Simulation summary

[HISS] Bi2 Ge1 Mn1 S6 [R3], Sb at the Bi position (Sb_Bi) (site 1 of 2), 1 in 6 (remark: not the ground state; doubtful: the cell isn't fully relaxed): theoretical largest energy gap near the Fermi level = 1.538 eV, theoretical energy gap between occupied and unoccupied states = 1.538 eV, net spin magnetization integrated over the cell = 15 Bohr magnetons, highest spin magnetic moment among all atomic sites = 4.575 Bohr magnetons
[PBE0] ordered Ga0.25Al0.75As0.5Sb0.5 [R3m]: theoretical largest energy gap near the Fermi level = 1.202 eV, theoretical energy gap between occupied and unoccupied states = 1.202 eV
[DFT (LDA)] K2NiPbN6O12 [Fm-3]: theoretical largest energy gap near the Fermi level = 0.851 eV, theoretical energy gap between occupied and unoccupied states = 0.851 eV
[HSEsol] c-Hf3N4: theoretical largest energy gap near the Fermi level = 1.846 eV, theoretical energy gap between occupied and unoccupied states = 1.846 eV; vs lab value: band gap = 2.05 eV (soft X-ray absorption and emission spectroscopy)
[GAM] ordered Hg0.5Zn0.5S0.5Te0.5 [I212121], neutral Zn vacancy (V_Zn), 32-atom cell: theoretical largest energy gap near the Fermi level = 0.793 eV, theoretical energy gap between occupied and unoccupied states = 0.793 eV
[DD-PBE0] O2 Ti1 [I4/m], N at the O position (N_O) (2-fold site), 1 in 24: theoretical largest energy gap near the Fermi level = 2.184 eV, theoretical energy gap between occupied and unoccupied states = 2.184 eV, net spin magnetization integrated over the cell = 1 Bohr magnetons, highest spin magnetic moment among all atomic sites = 0.589 Bohr magnetons; vs lab value: undoped O2 Ti1 (phase not stated): band gap = 3.05 eV (at T above 800 K)
[DFT-HSE06] Mg2 S3 Zn1 [Cc], Sb at the Mg position (Sb_Mg) (site 2 of 2), 1 in 12: theoretical largest energy gap near the Fermi level = 1.240 eV, theoretical energy gap between occupied and unoccupied states = 1.240 eV, net spin magnetization integrated over the cell = 1 Bohr magnetons, highest spin magnetic moment among all atomic sites = 0.338 Bohr magnetons
[DFT-HSE06] ordered In0.25Ga0.25Al0.5N [I-42m]: theoretical largest energy gap near the Fermi level = 3.143 eV, theoretical energy gap between occupied and unoccupied states = 3.143 eV
[DFT-HSE06] Be1 Cd1 Ge2 P4 [I-4], Hg at the Cd position (Hg_Cd), 1 in 5: theoretical largest energy gap near the Fermi level = 1.691 eV, theoretical energy gap between occupied and unoccupied states = 1.691 eV
[DFT-HSE06] orthorhombic InS [Pnnm], Pd substituting for S, 1 in 16: theoretical largest energy gap near the Fermi level = 1.414 eV, theoretical energy gap between occupied and unoccupied states = 1.414 eV; vs lab value: undoped InS (orthorhombic, Pnnm): band gap = 2.07 eV (4.2 K)
[DFT-r2SCAN] In4Se3S, Ga substituting for In (site 1 of 4) in a sheet, 25% Ga: theoretical largest energy gap near the Fermi level = 1.992 eV, theoretical energy gap between occupied and unoccupied states = 1.992 eV
[ωB97X] Cu1 K6 O8 Si2 [P-1], S at the O position (S_O) (site 3 of 4), 12.5% S: theoretical largest energy gap near the Fermi level = 7.821 eV, theoretical energy gap between occupied and unoccupied states = 7.821 eV, net spin magnetization integrated over the cell = 1 Bohr magnetons, highest spin magnetic moment among all atomic sites = 0.615 Bohr magnetons
[DFT (LDA)] ordered Sc0.25In0.375Ga0.375N [Cm]: theoretical largest energy gap near the Fermi level = 1.150 eV, theoretical energy gap between occupied and unoccupied states = 1.150 eV
[B1WC] H4 K1 Mg1 Rb1 [I4mm]: theoretical largest energy gap near the Fermi level = 4.302 eV, theoretical energy gap between occupied and unoccupied states = 4.302 eV
[DFT-HSE06] Ca1 N2 Si1 [I-42d]: theoretical largest energy gap near the Fermi level = 5.407 eV, theoretical energy gap between occupied and unoccupied states = 5.407 eV; vs lab value: Ca1 N2 Si1 (Pbca): optical gap = 4.5 eV (at an unstated temperature, by diffuse reflectance)
[DFT-HSE06] Ga1 O8 Ru1 Sr4 [Cmmm] (remark: not the ground state): theoretical largest energy gap near the Fermi level = 2.263 eV, theoretical energy gap between occupied and unoccupied states = 2.263 eV, highest spin magnetic moment among all atomic sites = 1.804 Bohr magnetons
[DFT-HSE06] Ba1 Bi1 La1 Ni1 O6 [Cm], Ge at the Bi position (Ge_Bi), 1 in 4: theoretical largest energy gap near the Fermi level = 1.153 eV, theoretical energy gap between occupied and unoccupied states = 0.000 eV, net spin magnetization integrated over the cell = 7 Bohr magnetons, highest spin magnetic moment among all atomic sites = 1.629 Bohr magnetons
[r2SCAN0] Mo1 O3 [Pnna], N at the O position (N_O) (next to 2 Mo), 1 in 24: theoretical largest energy gap near the Fermi level = 2.800 eV, theoretical energy gap between occupied and unoccupied states = 2.800 eV, net spin magnetization integrated over the cell = 1 Bohr magnetons, highest spin magnetic moment among all atomic sites = 0.706 Bohr magnetons; vs lab value: undoped Mo1 O3 (orthorhombic alpha-Mo1 O3, Pnma): band gap = 3.2 eV
[DFT-HSE06] ordered GaP0.375As0.625 [Cm], neutral Ga vacancy (V_Ga) (site 6 of 8), 32-atom cell: theoretical largest energy gap near the Fermi level = 1.367 eV, theoretical energy gap between occupied and unoccupied states = 0.000 eV
[r2SCAN+D3(BJ)] t-Se: theoretical largest energy gap near the Fermi level = 1.153 eV, theoretical energy gap between occupied and unoccupied states = 1.153 eV; vs lab value: band gap = 1.8 eV (298 K)
[DFT-HSE06] CdZnSeTe [I212121], neutral Te vacancy (site 2 of 2), 32-atom cell: theoretical largest energy gap near the Fermi level = 1.686 eV, theoretical energy gap between occupied and unoccupied states = 1.686 eV
[DD-r2SCANH] B2 O6 Pb1 Ra1 [R-3]: theoretical largest energy gap near the Fermi level = 4.776 eV, theoretical energy gap between occupied and unoccupied states = 4.776 eV
[DFT-HSE06] ordered Sc0.4In0.2Al0.4N [Imm2], neutral Sc vacancy (V_Sc) (site 2 of 2), 50-atom cell: theoretical largest energy gap near the Fermi level = 2.766 eV, theoretical energy gap between occupied and unoccupied states = 0.000 eV
[r2SCAN+D3(BJ)] ordered AlAs0.4Sb0.6 [Cm]: theoretical largest energy gap near the Fermi level = 1.399 eV, theoretical energy gap between occupied and unoccupied states = 1.399 eV
[DFT-r2SCAN] Ag2 Cd1 S2 Se2 Sn1 [C2], neutral S on the Sn site (S_Sn), 32-atom cell: theoretical largest energy gap near the Fermi level = 0.291 eV, theoretical energy gap between occupied and unoccupied states = 0.291 eV
[DFT-r2SCAN] Mg4SnSiO8 [C2/m], neutral Si interstitial, 28-atom cell (remark: doubtful): theoretical largest energy gap near the Fermi level = 1.606 eV
[DFT-HSE06] In1 N4 Sc2 Y1 [P2/m], neutral N vacancy (V_N) (next to 2 In, 3 Sc and 1 Y), 32-atom cell: theoretical largest energy gap near the Fermi level = 1.094 eV, theoretical energy gap between occupied and unoccupied states = 0.000 eV
[r2SCAN0] Mg2ZnN2 [C2/m], neutral Mg-on-Zn antisite, 40-atom cell: theoretical largest energy gap near the Fermi level = 2.603 eV, theoretical energy gap between occupied and unoccupied states = 2.603 eV
[DFT-HSE06] In8 N1 O15 Sr4 [Pm]: theoretical largest energy gap near the Fermi level = 2.236 eV, theoretical energy gap between occupied and unoccupied states = 2.236 eV, highest spin magnetic moment among all atomic sites = 0.758 Bohr magnetons
[PBE0@PBE] F6 Li1 Nb1 [R-3], O at the F position (O_F), 16.7% O (remark: doubtful): theoretical largest energy gap near the Fermi level = 3.666 eV
[DFT-HSE06] ordered AgAlS1.5Se0.5 [C2], Cl at the S position (Cl_S) (site 1 of 2), 1 in 12: theoretical largest energy gap near the Fermi level = 2.496 eV, theoretical energy gap between occupied and unoccupied states = 0.000 eV
[HISS] As2 Ba2 Mn1 O8 [P-1]: theoretical largest energy gap near the Fermi level = 4.689 eV, theoretical energy gap between occupied and unoccupied states = 4.689 eV, highest spin magnetic moment among all atomic sites = 4.390 Bohr magnetons